Within HSE06, Zn₃Ga₃N₅ (P2/m) is found to have a calculated smallest direct gap of 1.13 eV, a calculated band gap with SOC of 1.12 eV, a density of 6.18 g/cc and a formation energy with respect to competing phases of 84 meV/atom.
PrBiO3 (R3c) was studied in HSE06 (remark: 4f levels left out), where its calculated smallest direct gap equals 4.47 eV and its calculated band gap with SOC equals 3.87 eV.
Within HSE06, Ga3AlO6 (Cm) is found to have a calculated smallest direct gap of 4.65 eV. When Al0.5Ga1.5O3 (alloy, monoclinic beta, C2/m) is measured, the band gap is 5.15 eV (film, XPS energy loss onset).
Within HSE06, (NO)(CO2)(BF4) (P21/m) is found to have a calculated smallest direct gap of 4.65 eV.
Na₂HgSiO₄ (I4̄) was studied in r2SCAN, where its calculated smallest direct gap equals 2.48 eV.
CuCd₂AlTe₄ (I4̄) was studied in HSE06, where its calculated smallest direct gap equals 1.79 eV.
Within HSE06, Sr₂TeF₂ (I4/mmm) is found to have a calculated smallest direct gap of 3.47 eV.
Within HSE06, ordered Cd₀.₅Zn₀.₅Sb₂ (P4₁) is found to have a calculated smallest direct gap of 1.21 eV.
Within HSE06, CsKIn2Sb8 (P2) is found to have a calculated smallest direct gap of 1.59 eV.
Within HSE06, CrHf₂Ge₂TaN₈ (P222₁) is found to have a calculated smallest direct gap of 0.68 eV.
V₂O₄F (C2/m) was studied in r²SCAN+U+rVV10, where its calculated smallest direct gap equals 1.55 eV.
Within HSE06, Ba₃Co₂F₁₂ (Pn3̄m) is found to have a calculated smallest direct gap of 5.38 eV and a calculated band gap with SOC of 5.34 eV.
Within HSE06, NaNbO₂ (P6₃/mmc) is found to have a calculated smallest direct gap of 2.45 eV, a calculated band gap with SOC of 2.26 eV, a density of 5.68 g/cc and a formation energy with respect to competing phases of -83 meV/atom.
Within HSE06, Cs2Rb2Ag2In5GaTe12 (C2/c) is found to have a calculated smallest direct gap of 1.91 eV.
Ce2O2Se (P-3m1) was studied in HSE06, where its calculated smallest direct gap equals 2.70 eV.
Within HSE06, Au₂MoO₄ (C222) is found to have a calculated smallest direct gap of 0.63 eV and a calculated band gap with SOC of 0.55 eV.